{"compound": "TiTa3C4", "space_group": "Pm-3m", "method": "DFT (PBE)", "mean atomic volume [A^3/atom]": 11}
{"compound": "ordered AlP0.25As0.75", "space_group": "Pmm2", "method": "SCAN", "mh* (harmonic average over directions) [m₀]": 0.315}
{"compound": "Sr2ZrTiO6", "space_group": "P4/mmm", "method": "HSE06 hybrid DFT", "calculated minimum vertical band gap [eV]": 3.625}
{"compound": "ordered AlAs0.5Sb0.5", "space_group": "P3m1", "system": "uniaxially strained by +2% along [0001]", "method": "r2SCAN meta-GGA", "calculated Eg [eV]": 0.7}
{"compound": "YAlO3 (yttrium orthoaluminate)", "space_group": "R32", "system": "uniaxially strained by +1.2% along [1-100]", "method": "WC", "remark": "doubtful", "mh* (harmonic average over directions) [m₀]": 1.679}
{"compound": "Cd2TiMnO6", "space_group": "P4/mmm", "method": "r2SCAN meta-GGA", "remark": "doubtful", "average DOS within approximately ±0.2 eV of the Fermi level [states/eV per atom]": 0.066, "spin polarisation of the electronic states near the Fermi level [%]": -31.32}
{"compound": "WMoSe2Te2", "space_group": "P-6m2", "system": "+1% biaxial strain in the (0001) plane", "method": "DFT-LDA", "effective mass of electrons [m₀]": 0.46}
{"compound": "HfZr3O8", "space_group": "Pmm2", "method": "r2SCAN meta-GGA", "remark": "doubtful: it includes the strain energy of another functional's geometry", "E_form [eV/atom]": -3.8}
{"compound": "MnCoNi6", "space_group": "P4/mmm", "system": "+1.6% biaxial strain in the (001) plane", "method": "AM05", "magnetic moment [μB per atom]": 1.1}
{"compound": "Mg3SeTe2", "space_group": "P3m1", "system": "(0001) in-plane biaxial strain of +0.5%", "method": "DFT (PBEsol)", "minimum optical phonon frequency ω_min at the Γ point (imaginary modes negative) [cm⁻¹]": 33.12, "orientationally averaged electronic relative permittivity εr,∞": 5.390, "directionally averaged long-wavelength refractive index": 2.322}
{"compound": "ordered CuCl0.8Br0.2", "space_group": "I4/mmm", "method": "DFT (PBEsol)", "E_form [eV/atom]": -0.2}
{"compound": "RuTiSr2O6", "space_group": "P4/mmm", "system": "P = 4 GPa", "method": "r2SCAN meta-GGA", "average DOS within approximately ±0.2 eV of the Fermi level [states/eV per atom]": 0.125}
{"compound": "PtTiSi4", "space_group": "R-3m", "method": "LAK", "calculated Eg [eV]": 0.0}
{"compound": "In5GaP6", "space_group": "P3m1", "system": "-0.75% uniaxial strain along [0001]", "method": "GFN1-xTB (tight binding)", "mean atomic volume [A^3/atom]": 26}
{"compound": "NiAs-type ScTe", "space_group": "P63/mmc", "method": "DFT (PBEsol)", "remark": "without LO-TO splitting", "ω_max(Γ) [cm⁻¹]": 229}
{"compound": "Al2Ta5TiC4", "space_group": "P3m1", "system": "uniaxially strained by -0.8% along [11-20]", "method": "PET-MAD-S 1.6 (machine-learned potential)", "mean atomic volume [A^3/atom]": 13}
{"compound": "BiSb5Se9", "system": "sheet, uniaxially strained in-plane by +1.6%, normal to a shortest lattice vector", "method": "HSE06@PBE", "remark": "doubtful: the k-points may have missed a band edge, or a crossing of bands", "ionization potential (IP) [eV]": 5.7}
{"compound": "PtFeRu2O6", "space_group": "Cmmm", "method": "PBE+U", "length of lattice vector a [angstrom]": 7.289, "lattice parameter b [angstrom]": 10.09, "length of lattice vector c [angstrom]": 3.143}
{"compound": "GaY3Sb4", "space_group": "P3m1", "system": "P = 8 GPa", "method": "PBE0@PBE", "remark": "doubtful: the step to a band edge, which was taken from another method's bands, may not hold here", "calculated Eg [eV]": 1.1}
{"compound": "Al2NP", "space_group": "P3m1", "system": "(0001) biaxial strain, ε∥ = +2%, ε⊥ = 0", "method": "r2SCAN meta-GGA", "strain energy [meV atom⁻¹]": 9.974, "mean in-plane stress σ∥ (positive = tensile) [GPa]": 5.251}
{"compound": "germanium-III", "expt.": "Ge (cubic, Fd-3m): transverse speed of sound 3.207 km/s (0 K); Ge (diamond, Fd-3m): Debye temperature 370 K", "method": "CHGNet 0.3.0 (machine-learned potential)", "remark": "doubtful: it relaxed to a cell whose proportions differ from the given one's by over 8%", "transverse sound velocity vt of the polycrystalline aggregate [km s⁻¹]": 1.084, "ΘD (elastic) [K]": 133.0}
{"compound": "Fe2ZnSr3O6", "space_group": "P4/mmm", "method": "r²SCAN+rVV10", "E_form [eV/atom]": -2.3}
{"compound": "TiSe2 (titanium diselenide)", "system": "sheet", "method": "HSEsol", "remark": "doubtful: this k-mesh is coarse for a metal", "vacuum work function [eV]": 5.2}
{"compound": "B2 nickel monoaluminide", "expt.": "shear modulus 71.5 GPa (polycrystal, 295 K), Young's modulus 184 GPa (single crystal, aggregate average of measured single-crystal constants), C11 204.6 GPa (single crystal), C12 143.2 GPa (single crystal), C44 112 GPa (B2, single crystal, 298 K)", "method": "DFT (PBE)", "average DOS within approximately ±0.2 eV of the Fermi level [states/eV per atom]": 0.431, "polycrystalline shear modulus in the Voigt-Reuss-Hill approximation [GPa]": 69.63, "polycrystalline Young's modulus (Hill) [GPa]": 182.1, "elastic stiffness c11 [GPa]": 199.6, "elastic stiffness c12 [GPa]": 137.0, "elastic stiffness c44 [GPa]": 117.9}
{"compound": "Al2GaInSb4", "space_group": "Cm", "system": "uniaxially strained by +1% along [001]", "method": "HSE06@PBE", "calculated minimum vertical band gap [eV]": 1.028}
{"compound": "YbBaPBr", "space_group": "R3m", "system": "uniaxial strain ∥ [0001]: -3.6%, transverse dimensions constant", "method": "DFT (PBE)", "remark": "4f levels left out", "strain energy [meV atom⁻¹]": 6.541, "σ (uniaxial, tension positive) [GPa]": -1.816}
{"compound": "orthorhombic magnesium silicon nitride", "system": "uniaxially strained by +2% along [100]", "expt.": "unstrained MgSiN2 (Pna21): band gap 5.6 eV (X-ray emission and absorption)", "method": "HSE06@PBE", "calculated Eg [eV]": 5.4}
{"compound": "4H-silicon carbide", "system": "(11-20) in-plane biaxial strain of -1%", "method": "EDIP (force field)", "strain energy [meV atom⁻¹]": 3.192, "mean in-plane stress σ∥ (positive = tensile) [GPa]": -4.961}
{"compound": "MoW2O9", "space_group": "P-3m1", "method": "SevenNet-l3i5 (machine-learned potential)", "elastic stiffness c44 [GPa]": 191.2, "VRH Poisson's ratio": 0.277, "aggregate compressional wave velocity VP [km s⁻¹]": 7.855, "transverse sound velocity vt of the polycrystalline aggregate [km s⁻¹]": 4.362, "ΘD (elastic) [K]": 595.0}
{"compound": "MnI2 (manganese iodide)", "space_group": "P-3m1", "system": "P = 4 GPa", "expt.": "MnI2 (trigonal, P-3m1) at ambient pressure: ordered moment 4.6 μB (for Mn, 1.3 K)", "method": "rev-vdW-DF2", "remark": "not the ground state", "highest spin magnetic moment among all atomic sites [μB]": 4.291}
{"compound": "rock-salt cesium fluoride", "space_group": "Fm-3m", "system": "(001) biaxial strain, ε∥ = +4.5%, ε⊥ = 0", "method": "rev-vdW-DF2", "strain energy [meV atom⁻¹]": 18.36, "mean in-plane stress σ∥ (positive = tensile) [GPa]": 2.046}
{"compound": "Sb2AlAs3", "space_group": "P3m1", "method": "HSE03", "calculated Eg [eV]": 0.0}